Computed values

We ran LDA on Cu2HgPbS2Se2 (space group Fmm2) and found that its computed Eg is 0.00 eV.
When NBrCl (space group P-1) (+2.4% biaxial strain in the (100) plane) is calculated with evGW@r2SCAN, the computed Eg is 5.49 eV.
When rhombohedral AcKSe2 (space group R-3m) is calculated with RS-DDH, the computed Eg is 3.85 eV.
When tetragonal InRh2NiC (space group P4/mmm) is calculated with HISS, the computed Eg is 0.00 eV.
We ran PBEsol on trigonal CsTiO6Cl (space group P312) (ε_biax = +2.4% in the (0001) plane) and found that its computed Eg is 1.03 eV.
When tetragonal ordered Ge0.25Si0.75 (space group P-4m2) (P = 1 GPa) is calculated with PBEsol, the computed Eg is 0.23 eV.
When orthorhombic YAuCuIn (space group Imm2) is calculated with r2SCAN+D3(BJ)-ATM+SOC, the computed Eg is 0.00 eV.
When hexagonal NaGeP (space group P6_3mc) is calculated with v2-sregTM, the computed Eg is 0.69 eV.
We ran HSE06 on Mg4Cd3O7 (space group I4/mmm) and found that its computed Eg is 1.60 eV.
When orthorhombic TiNbZn (space group Imm2) (in the TiNbAl lattice) is calculated with HISS, the computed Eg is 0.00 eV.
When rhombohedral ScRbO2 (space group R-3m) is calculated with evGW0@PBEsol, the computed Eg is 2.62 eV.
When Ba4SnSiSe8 (space group Pm) (on the lattice of Ba4SnSiS8) is calculated with optB86b-vdW, the computed Eg is 1.40 eV.
We ran HSE06 on tetragonal LiCuGa2Se4 (space group I-42m) (-0.5% uniaxial deformation along [100]) and found that its computed Eg is 1.61 eV.
In the lab, MoSSe (P3m1) shows an optical gap of 1.78 eV (film, 1 layer, 0 K, photoluminescence of the neutral exciton). When bulk Janus 3R-MoSSe (ε_biax = -1.5% in the (0001) plane) is calculated with GAM, the computed Eg is 0.93 eV.
When triclinic PdPtSn2S8 (space group P-1) is calculated with r2SCAN+D3(BJ), the computed Eg is 0.71 eV.
We ran PBEsol0 on monoclinic Ag2Sc2S3Se (space group C2) (ε_biax = -1% in the (001) plane) and found that its computed Eg is 3.31 eV.
When cubic ZrAgAu4 (space group F-43m) (in the ZrAgCu4 lattice) is calculated with PBEsol, the computed Eg is 0.00 eV.
We ran r²SCAN on Mg4RhAg (space group P4/mmm) (at 3 GPa) and found that its computed Eg is 0.00 eV.
We ran HSE06 on Sr2Li2HfSe5 (space group C2/m) (-1.5% biaxial strain in the (001) plane) and found that its computed Eg is 1.46 eV.
We ran LDA on MgHgZn2Te4 (space group Cm) and found that its computed Eg is 0.92 eV.
Measurements on LaPtGe (I41md) find a band gap of 0 eV (a metal, no gap). We ran HSE06 on hexagonal LaPtGe (space group P6_3/mmc) and found that its computed Eg is 0.00 eV.
When tetragonal MgIn2SnAs4 (space group I-42m) (ε_biax = +1.5% in the (001) plane) is calculated with evGW0@r2SCAN, the computed Eg is 0.76 eV.
We ran HSE06 on CaYB2O6 (space group R-3) and found that its computed Eg is 0.00 eV.
We ran HSE12s on monoclinic HfPd (space group P2_1/m) and found that its computed Eg is 0.00 eV.